Ba3SSe2 (Immm) / PBEsol (remark: without LO-TO splitting) / ω_max(Γ) 177 cm^-1
monoclinic CuAgGa2Br8 (C2, #5), P = 4.5 GPa / r2SCAN (remark: without LO-TO splitting) / ω_max(Γ) 288 cm^-1
Cr2Ni (Fmmm) / r2SCAN (remark: without LO-TO splitting) / ω_max(Γ) 337 cm^-1
LuScCu2O2Te2 (P4mm) / optPBE-vdW (remark: without LO-TO splitting) / ω_max(Γ) 502 cm^-1
monoclinic K4HClBr2 (P2/m, #10) / PET-MAD-S 1.6 (machine-learned potential) (remark: without LO-TO splitting) / ω_max(Γ) 480 cm^-1
rhombohedral InCuSe2 (R-3m, #166) / PBEsol (remark: without LO-TO splitting) / ω_max(Γ) 321 cm^-1 [experiment: InCuSe2 (I-42d): highest zone-centre phonon = 212 cm⁻¹ (unpolarised far-infrared reflectivity)]
orthorhombic Ti6Cd2Cu (Fmmm, #69), +2.25% uniaxial strain parallel to [010] / r2SCAN (remark: without LO-TO splitting) / ω_max(Γ) 285 cm^-1
rhombohedral RbAu3Si (R3m, #160), biaxially strained by +1.5% in the (11-20) plane / PET-OMat-S (machine-learned potential) (remark: without LO-TO splitting) / ω_max(Γ) 264 cm^-1
monoclinic Bi2SSeTe (P2_1/m, #11) / rVV10 (remark: without LO-TO splitting) / ω_max(Γ) 217 cm^-1
orthorhombic SrAg2SiS4 (I222, #23), with the lattice vectors of BaAg2SiS4 / PBEsol (remark: without LO-TO splitting) / ω_max(Γ) 495 cm^-1
tetragonal V2SiO5 (I4_1/amd, #141), -1.5% uniaxial strain parallel to [001] / r2SCAN (remark: without LO-TO splitting) / ω_max(Γ) 980 cm^-1
tetragonal yttrium dicarbide (I4/mmm, #139), -2% uniaxial strain parallel to [110] / CHGNet 0.3.0 (machine-learned potential) (remark: without LO-TO splitting) / ω_max(Γ) 1616 cm^-1